| Formula | Symmetry | System | measured | Theory | Remark | Electron-phonon resistivity at 300 K [micro-ohm cm] |
|---|---|---|---|---|---|---|
| titanium tantalum nitride TiTaN2 | P-6m2, no. 187 | - | - | DFT (PBEsol) | - | 21.2 |
| Ru3Pt | P-6m2 | - | - | DFT (PBEsol) | - | 10.3 |
| titanium zirconium nitride TiZr2N3 | P-3m1, no. 164 | same cell size and shape as HfZr2N3 | - | DFT (PBEsol) | - | 23.9 |
| Ti2Mo3 intermetallic | R-3m, no. 166 | - | - | DFT (PBEsol) | - | 27.2 |
| γ-TiAl | P4/mmm, no. 123 | under 8 GPa pressure | TiAl (phase not stated) at ambient pressure: resistivity 48.5 μΩ cm (fused sample) | DFT (r2SCAN) | - | 15.1 |
| AlB2-type VB2 | P6/mmm | +2.25% shear strain between [0001] and [11-20] | unstrained VB2 (P6/mmm): resistivity 13 μΩ cm (295 K, handbook value) | DFT (PBEsol) | - | 7.7 |
| zirconium tantalum boride ZrTaB2 | P4/mmm, no. 123 | same cell size and shape as ZrTaC2 | - | DFT (PBEsol) | - | 4.5 |
| face-centered cubic Au | - | - | resistivity 2.35 μΩ cm (DC) | DFT (r2SCAN) | - | 2.9 |
| Ag | Fm-3m | +1.5% biaxial strain in the (001) plane | unstrained Ag (Fm-3m): resistivity 1.6 μΩ cm (300 K) | DFT (r2SCAN) | - | 1.8 |
| TaRe2 intermetallic | P-3m1, no. 164 | - | - | DFT (r2SCAN) | - | 14.5 |
| AuAg2Ga | P-6m2 | - | - | DFT (PBEsol) | - | 6.4 |
| NiI | Fm-3m | - | - | DFT (PBEsol) | doubtful | 14.9 |